Computed values

When cubic BaSrPdAg (110) (F-43m) (13.5 Å slab) is calculated with hybrid DFT (HSE06), the calculated bandgap energy is 0.00 eV.
We ran M06 on monoclinic InGaAl4SbAs5 (Cm) and found that its calculated bandgap energy is 1.74 eV.
When the (001) surface of Zn2WO4 (C2/c) (6.5 Å film) is calculated with hybrid DFT (HSE06) (remark: doubtful: the cells may differ in a second way, such as a distortion that only some of them made, so their differences needn't come from the stated change), the calculated bandgap energy is 2.63 eV.
When monoclinic SrCF (010) (C2/m) (4.1 Å slab) is calculated with hybrid DFT (HSE06), the calculated bandgap energy is 4.63 eV.
When monoclinic Cu2HfSeS2 (P21/m) is calculated with DFT (r2SCAN), the calculated bandgap energy is 0.77 eV.
We ran hybrid DFT (HSE06) on the (101) surface of TaRu3Si2 (P4/mmm) (11.1 Å film) and found that its calculated bandgap energy is 0.00 eV.
When monoclinic Cs6K4CuAgSb4 (P2/m) is calculated with DFT (r2SCAN), the calculated bandgap energy is 1.50 eV.
We ran hybrid DFT (HSE06) on the (001) surface of Zr5S2 (C2/c) (9.6 Å film) and found that its calculated bandgap energy is 0.00 eV.
We ran r2SCAN+rVV10 on the (100) surface of In3PAs2 (I-4m2) (8.5 Å film) and found that its calculated bandgap energy is 1.23 eV. As measured, bulk In3PAs2 (alloy, F-43m) has a band gap of 0.7 eV (0 K, transmission edge and photoluminescence).
We ran B1WC on Cd4Al3GaAs4S4 (R3m) and found that its calculated bandgap energy is 1.90 eV.
When orthorhombic Rh2MoWO10 (Pmm2) is calculated with DFT (LDA), the calculated bandgap energy is 0.00 eV.
When tetragonal HfTa2Ge2 (101) (P4/mbm) (12.5 Å slab) is calculated with vdW-DF3-opt1, the calculated bandgap energy is 0.00 eV.